Relaxed structures from a DFT study of interstitial Cl in WO3 (P21/c)

They can include metastable forms and reference structures, such as a clean host or a free molecule. Learned potentials proposed many of the starting structures, and made any amorphous part.

A periodic cell (ClO48W16, charge +2, atomic moments summing to 1 μB), relaxed in r2SCAN with forces of up to 0.32 eV/Å left:
65
Lattice="0 -10.3897 0 10.5708 0 0.0118 5.0934 -5.1948 7.7434" pbc="T T T"
O 9.15 -6.825 0.042
O 4.263 -6.339 0.119
O 3.909 -1.655 0.062
O 9.596 -1.218 0.059
O 10.216 -4.966 1.537
O 5.027 -10.033 1.624
O 8.216 -2.844 1.626
W 1.157 -9.106 1.69
W 6.727 -9.072 1.695
O 2.862 -8.154 1.667
W 1.175 -4.031 1.654
W 6.675 -3.767 1.671
O 2.367 -10.711 1.803
O 7.706 -10.623 1.76
O 2.33 -5.478 1.771
O 7.591 -5.431 1.886
O 10.769 -7.553 2.008
O 5.559 -2.283 1.972
W 4.019 -11.438 2.105
O 5.5 -7.518 2.112
W 3.857 -6.743 2.123
W 9.279 -11.727 2.21
O 10.286 -10.158 2.193
W 9.152 -6.465 2.193
O 10.811 -2.417 2.175
O 8.155 -8.036 2.293
O 4.824 -4.772 2.359
O 2.994 -2.995 2.386
Cl 3.917 -3.888 3.313
O 6.403 -9.386 3.818
O 12.09 -9.047 3.812
O 11.633 -4.234 3.836
O 6.811 -3.776 3.827
O 8.933 -11.777 3.922
O 4.06 -11.346 3.859
O 3.609 -6.656 3.865
O 9.316 -6.161 3.901
O 12.922 -12.835 5.433
W 6.464 -8.985 5.531
O 7.605 -7.596 5.497
O 5.337 -5.39 5.537
W 11.738 -3.803 5.544
O 4.977 -13.205 5.648
O 10.651 -10.611 5.628
W 11.893 -9.051 5.559
O 10.231 -8.032 5.6
W 6.63 -3.846 5.584
O 4.903 -8.042 5.703
O 10.204 -13.22 5.767
O 7.984 -10.193 5.937
O 13.247 -5.028 5.933
O 13.253 -10.268 5.951
O 12.881 -7.617 6.033
O 7.968 -5.073 5.962
O 7.623 -12.8 6.069
W 14.524 -11.696 6.083
W 9.178 -11.55 6.093
O 5.372 -10.592 6.145
W 9.243 -6.533 6.084
W 14.467 -6.385 6.059
O 10.643 -5.408 6.166
O 6.142 -14.382 7.691
O 11.891 -13.946 7.725
O 11.449 -9.158 7.708
O 6.544 -8.774 7.731
